Computed values

GFN1-xTB (tight binding) run on titanium dioxide (P3221), +0.75% (0001) biaxial strain (remark: doubtful) finished: hole eff. mass (directional harmonic avg.) = 2.652 m_0 [observed: unstrained TiO2 (anatase, I41/amd): hole mass = 0.8 m_e]
rev-vdW-DF2 run on ordered Sn0.5Ge0.5Se0.25Te0.75 (Pm), -0.75% [100] uniaxial strain finished: V/N = 28.9 Å3/atom
PET-OMat-S (machine-learned potential) run on NaCd13 (Fm-3c) finished: polycrystalline longitudinal sound velocity = 2.536 km/s, transverse acoustic velocity vT in polycrystalline form = 0.943 km/s, Debye temperature ΘD from the average sound velocity = 109.3 K
PBEsol run on Fe3AuAlB7 (Pm) finished: V/N = 9.2 Å3/atom
MACE-MPA-0+D3(BJ) (machine-learned potential) run on HfSSe (Pm), -1% (001) biaxial strain finished: strain energy Es = 2.204 meV per atom, avg. in-plane stress (+ = tension) = -1.594 GPa
PBEsol run on ordered Sc0.25Ga0.5Al0.25N (P-42m) finished: crystallographic density Dx = 4.692 g cm⁻³, avg. NN distance rNN = 1.942 Å, a = 4.578 Å, c = 4.515 Å, average distance from the Sc site to its 4 nearest neighbors = 2.052 Å
r²SCAN+D3(BJ) run on tin monoxide (Pmn21), [001]–[100] shear strain: +0.75% finished: calculated lowest direct bandgap = 2.185 eV [observed: unstrained SnO (P4/nmm): smallest direct gap = 2.27 eV]
PET-OMAD-S (machine-learned potential) run on ordered Ta0.5Nb0.5N (P4/mmm) (remark: without LO-TO splitting) finished: highest optical phonon frequency at Γ = 519 cm⁻¹
PBE run on RbO3Cl (R3m), -0.8% [1-100] uniaxial strain finished: ε(0) = 5.5
SevenNet-0 (machine-learned potential) run on HfZr3C2Ge2 (Cmm2) (remark: doubtful: it relaxed to a cell whose proportions differ from the given one's by over 8%) finished: lowest zone-center optical phonon frequency (negative if imaginary) = -38.68 cm⁻¹
LDA run on ZnGe2O3, 2D sheet finished: hole eff. mass (directional harmonic avg.) = 2.927 m_0
CHGNet 0.3.0 (machine-learned potential) run on Ga2AlN3 (I-4m2) finished: V/N = 11.3 Å3/atom
AM05 run on magnesium oxide (Fm-3m) finished: bulk modulus = 142 GPa [observed: bulk modulus = 163.1 GPa (experimental value quoted from Sinogeikin and Bass)]
r²SCAN+D3(BJ) run on antimony trisulfide (C2/m), -1.5% (001) biaxial strain finished: ε(0) = 33.1 [observed: unstrained Sb2S3 (stibnite, Pnma): static permittivity = 180 (along c, 298 K, eps33, at 1 kHz)]
LDA (VWN) run on ordered RbCaCl2.5Br0.5 (Cmmm), constrained to the Cs2Ca2Cl5Br lattice finished: electron effective mass = 0.40 m_0
PBE run on Sr6SnPbO2 (Fm-3m) (remark: without LO-TO splitting) finished: highest optical phonon frequency at Γ = 302 cm⁻¹
PW91 run on SnBrI, 2D sheet (remark: doubtful) finished: electron affinity = 3.65 eV
PBE run on hexagonal close-packed aluminum, -0.8% (0001) biaxial strain finished: DOS within ~0.2 eV of EF = 0.423 states/eV per atom, strain energy Es = 1.501 meV per atom, avg. in-plane stress (+ = tension) = -1.741 GPa
PBE+D3(BJ) run on W2SSe3 (P-6m2), -3% uniaxial strain along [11-20] finished: strain energy Es = 11.96 meV per atom, stress along the uniaxial loading direction (positive for tension) = -6.904 GPa
r2SCAN run on TiSiN2O (P21), +1.5% (001) biaxial strain finished: a = 5.669 Å, unit-cell parameter b = 5.096 Å, c = 5.596 Å, crystallographic density Dx = 2.790 g cm⁻³, avg. NN distance rNN = 1.715 Å, min. Si–1NN distance = 1.638 Å
PET-MAD-S 1.6+D3(BJ) (machine-learned potential) run on Rb4SrSe2F2 (P4/mmm) finished: V/N = 42.7 Å3/atom
HSE06@PBE run on CdZn3SSe3 (R3m) finished: calculated lowest direct bandgap = 2.167 eV
PET-MAD-S 1.6 (machine-learned potential) run on Ta2VC3 (Immm), +1.2% (100) biaxial strain finished: V/N = 10.6 Å3/atom
LDA run on cubic SRO (remark: doubtful) finished: DOS within ~0.2 eV of EF = 0.835 states/eV per atom
PBE run on ordered Ge0.8Si0.2 (Imma), -0.75% (010) biaxial strain finished: calculated band gap = 0.25 eV [observed: unstrained Ge0.8Si0.2 (diamond, random alloy, Fd-3m): band gap = 0.85 eV (300 K)]
PBE run on Pt2Al3 (P-3m1) finished: DOS within ~0.2 eV of EF = 0.176 states/eV per atom
PW91 run on InScSe3 (P63/mmc) finished: lowest zone-center optical phonon frequency (negative if imaginary) = 21.65 cm⁻¹
WC run on Ruddlesden-Popper strontium orthotitanate (I4/mmm), P = 8 GPa finished: hole eff. mass (directional harmonic avg.) = 1.357 m_0
r²SCANh run on tetragonal lead titanate (P4mm), -2% (001) biaxial strain finished: calculated band gap = 3.08 eV
PBE run on nitinol (Pmma), P = 9 GPa (remark: doubtful: it includes the strain energy of another functional's geometry) finished: H − H(CsCl-type) = -32.07 meV per atom
HSE06 run on Pb2HfRuO6 (P4/mmm), P = 3 GPa finished: calculated band gap = 0.00 eV
optB88-vdW run on Ba3Ti2SnO9 (P4/mmm) finished: electron effective mass = 0.48 m_0